AlGeTaO6 (P42nm), +1% uniaxial strain along [001]; PET-OMat-S+D3(BJ) (machine-learned potential); average volume per atom: 10.2 Å3/atom
As3B4InP2 (Imm2); OFR2; average volume per atom: 14.9 Å3/atom
face-centered cubic Hf; r²SCAN; average volume per atom: 22.3 Å3/atom [lab value: Hf (P63/mmc): volume 22.38 Å³/atom (diffraction)]
Al4SSeSi2 (Aem2); GGA-PBEsol; average volume per atom: 22.4 Å3/atom
TiRuPtZn intermetallic (F-43m); MACE-MPA-0 (machine-learned potential); average volume per atom: 14.4 Å3/atom
Rh2CuAl4 intermetallic (R-3m); r²SCAN; average volume per atom: 14.4 Å3/atom
Ag3Cu5 (P2/m), -1.5% biaxial strain in the (001) plane; GGA-PBEsol; average volume per atom: 13.4 Å3/atom
C2H12N12O4 (C2/c), under 3 GPa pressure; HSE06+D3; average volume per atom: 8.3 Å3/atom [lab value: C2H12N12O4 (C2/c) at ambient pressure: volume 9.21 Å³/atom (173 K, diffraction)]